wurtzite aluminium phosphide (P63mc, No. 186) / LAK / bulk modulus: 90 GPa [measured: AlP (F-43m): bulk modulus 95 GPa]
Pb2CdSn3Te6 (P4/mmm) / PBE / bulk modulus: 40 GPa
CaLiY6 (P-6m2, No. 187) / vdW-DF2 / bulk modulus: 33 GPa
TaOS (Cmmm) / CHGNet 0.3.0 (machine-learned potential) / bulk modulus: 153 GPa
wurtzite aluminium antimonide / PBE / bulk modulus: 49 GPa [measured: AlSb (zincblende, F-43m): bulk modulus 58.2 GPa]
CoFeSi4 (R-3m, No. 166) / PET-OMat-S (machine-learned potential) / bulk modulus: 131 GPa
AlGe2V (R3m, No. 160) / PET-MAD-S 1.6 (machine-learned potential) / bulk modulus: 65 GPa
Cl2N2SiSr2 (C2/m, No. 12) / PBE / bulk modulus: 38 GPa
ordered AlP0.5As0.5 (R3m, No. 160) / PBEsol / bulk modulus: 79 GPa
digallium pentatelluride (I4/m, No. 87) / PET-OMat-S+D3(BJ) (machine-learned potential) / bulk modulus: 24 GPa
NiAgCu (P3m1) / PET-OMat-S (machine-learned potential) / bulk modulus: 135 GPa
FeNbO6Pb2 (Amm2, No. 38) / PET-OMat-S (machine-learned potential) / bulk modulus: 97 GPa
Ge2TaV (R-3m, No. 166) / PET-OMat-S (machine-learned potential) (remark: not the ground state) / bulk modulus: 140 GPa
palladium(II) sulfide (P63mc, No. 186) / r²SCAN / bulk modulus: 89 GPa
ordered Sn0.25Si0.75 (Fmm2, No. 42) / PBEsol / bulk modulus: 66 GPa
cubic strontium titanium oxide / PET-MAD-S 1.6+D3(BJ) (machine-learned potential) / bulk modulus: 180 GPa [measured: bulk modulus 174 GPa (perovskite, isotropic aggregate)]
BaLiP (P-62m, No. 189) / MACE-MPA-0 (machine-learned potential) / bulk modulus: 38 GPa
wurtzite GaP (P63mc) / GFN1-xTB (tight binding) / bulk modulus: 69 GPa [measured: GaP (zincblende, F-43m): bulk modulus 88.7 GPa]
NO2SrTa (Pmc21, No. 26) / r²SCAN+SOC / bulk modulus: 166 GPa
galena (lead sulphide) / PBEsol / bulk modulus: 60 GPa [measured: bulk modulus 52.8 GPa]
Al2CNZr4 (P312, No. 149) / PET-OMat-S (machine-learned potential) / bulk modulus: 124 GPa
CsGaF4 (I-4m2) / LDA / bulk modulus: 29 GPa
As5Ga3In4P2 (R3m, No. 160) / MACE-MPA-0 (machine-learned potential) / bulk modulus: 55 GPa
Al6NbTi (C2/m, No. 12) / PET-OMat-S (machine-learned potential) / bulk modulus: 115 GPa
AlCoCuIr (I-4m2, No. 119) / SevenNet-l3i5 (machine-learned potential) / bulk modulus: 201 GPa
zirconium orthogermanate (Cmmm, No. 65) / SevenNet-l3i5 (machine-learned potential) / bulk modulus: 204 GPa [measured: ZrGeO4 (I41/a): bulk modulus 238 GPa]
AlAsGaN (Pmm2, No. 25), keeping the GaAlNP lattice / PBE / bulk modulus: 129 GPa
cuprite (dicopper oxide) / revPBE / bulk modulus: 99 GPa [measured: bulk modulus 111.96 GPa (298 K, adiabatic)]
B4 magnesia / PBEsol / bulk modulus: 114 GPa [measured: MgO (rocksalt, Fm-3m): bulk modulus 161.6 GPa (single crystal, ultrasonic resonance)]
B2 PtSc (Pm-3m, No. 221) / PBE / bulk modulus: 138 GPa
Sc4YInN6 (C2/m) / PET-MAD-S 1.6 (machine-learned potential) / bulk modulus: 182 GPa
GdAgPb (P63/mmc) / SevenNet-l3i5 (machine-learned potential) / bulk modulus: 60 GPa